## AgBiCl6 (R-3)
r2SCAN meta-GGA results
density: 4.06 g/cm³
energy above competing phases: 96 meV/atom
cohesive energy: 2.31 eV/atom

## SrPtSi (P21/c)
r2SCAN meta-GGA results
density: 7.49 g/cm³
energy above competing phases: 80 meV/atom
cohesive energy: 5.06 eV/atom
states at Fermi level: 0.24 per eV per atom

## MnPd2Zn (P4/mmm)
r2SCAN meta-GGA results
bulk modulus: 151 GPa

## LiBeBO3 (P21)
AFQMC on cohesion (against r²SCAN) results
correction by AFQMC to the cohesive energy: -0.04 eV per atom

## Sm3MnFe2O9 (P1)
r2SCAN meta-GGA results
remark: 4f moments left out; the magnetic order is undecided
largest atomic moment: 3.80 μB
magnetisation: 0.24 T
size of the spin polarisation at Fermi level: 11 %
lead of parallel spins over the best other order: -128 meV per magnetic atom

## Rb2PtI5 (P4/mmm)
r²SCAN+rVV10 results
energy of formation: -0.95 eV per atom

## Lu2CS (R-3m)
HSE06 hybrid DFT results
computed least direct gap: 0.86 eV
density: 9.31 g/cm³

## AuCl (Ibam)
HSE06 hybrid DFT results
computed least direct gap: 3.27 eV

## ZnBeSiO4 (I212121)
r2SCAN meta-GGA results
net moment: 0.00 μB per atom

## Li6SbAs (P-6m2)
HSE06 hybrid DFT results
computed least direct gap: 2.22 eV
density: 2.80 g/cm³
energy above competing phases: 16 meV/atom

## phoenicochroite (Pb2CrO5)
r2SCAN meta-GGA results
net moment: 0.00 μB per atom

## orthorhombic Fe3B, double counting: fixed, kelvin: 600
PBEsol+DMFT at 600 K with a fixed double counting, paramagnetic results
paramagnet's gap by DMFT: 0.0 eV
mass enhancement by DMFT: 2.9
electronic heat capacity coefficient γ by DMFT, per formula unit: 65.9 mJ/(mol K²)
paramagnet's largest lasting local moment along one axis by DMFT: 1.6 μB
largest instantaneous local moment along one axis by DMFT: 2.26 μB

## LiAuTe4 (P2/c)
r²SCAN+rVV10 results
bulk modulus: 26 GPa

## LaB3O6 (R3)
DFT (PBE) results
density: 4.97 g/cm³
cohesive energy: 6.89 eV/atom
experiment: LaB3O6 (monoclinic, C2/c): density 4.18 g/cm³ (single crystal)

## LiCoSn4 (I4/mcm)
r2SCAN meta-GGA results
energy of formation: -0.04 eV per atom

## CaBiO2I (I4mm)
HSE06 hybrid DFT results
computed least direct gap: 3.31 eV

## Cs2Sr2Co2O7 (P-31m)
r²SCAN+U results
volume: 17.4 Å³ per atom

## Mn5Ga2O8 (I-4)
r²SCAN+U results
largest atomic moment: 4.05 μB
magnetisation: 0.00 T
lead of parallel spins over the best other order: -119.3 meV per magnetic atom

## KPd4P2 (Cmmm)
r²SCAN+rVV10 results
energy of formation: -0.47 eV per atom

## BaCdTe2 (I-42d)
r²SCAN+rVV10 results
density: 5.67 g/cm³
cohesive energy: 3.34 eV/atom

## ZrBr (R-3m)
DFT (PBE) results
energy of formation: -1.02 eV per atom

## BiGa(BO3)2 (C2)
HSE06 hybrid DFT results
computed band gap: 5.56 eV

## Mg3Ni2Ga2O8 (C2/m)
r²SCAN+U results
volume: 9.7 Å³ per atom

## SrPd2Sn2 (I4/mmm)
r2SCAN meta-GGA results
volume: 23.9 Å³ per atom

## Ta2Mo3B4 (Pmmn), spin-restricted
DFT (PBE) results
energy of formation: -0.59 eV per atom

## Heusler Ni2MnSn (Fm-3m)
DFT (PBE) results
net moment: 1.02 μB per atom
experiment: saturation moment per atom 1.01 μB (L21)

## C15 ZrV2
r2SCAN meta-GGA results
density: 6.28 g/cm³
energy above competing phases: 63 meV/atom
cohesive energy: 4.95 eV/atom
states at Fermi level: 1.42 per eV per atom
experiment: density 6.4 g/cm³

## Na2HgSnTe4 (I-42m)
HSE06 hybrid DFT results
volume: 31.6 Å³ per atom

## Sr3P2N3 (Cmce)
r2SCAN meta-GGA results
electronic permittivity by r2SCAN: 5.65

## Zr4Rh7Ge6 (Im-3m)
r2SCAN meta-GGA results
volume: 15.9 Å³ per atom

## Mn2O3 (C2/c)
r2SCAN meta-GGA results
largest atomic moment: 3.17 μB
magnetisation: 0.00 T
lead of parallel spins over the best other order: -53.5 meV per magnetic atom
experiment: Mn2O3 (Pbca): ordered moment 4.2 μB (for Mn, 2 K, neutron powder diffraction)

## YAlF6 (Fm-3m)
r²SCAN0 results
computed band gap: 10.82 eV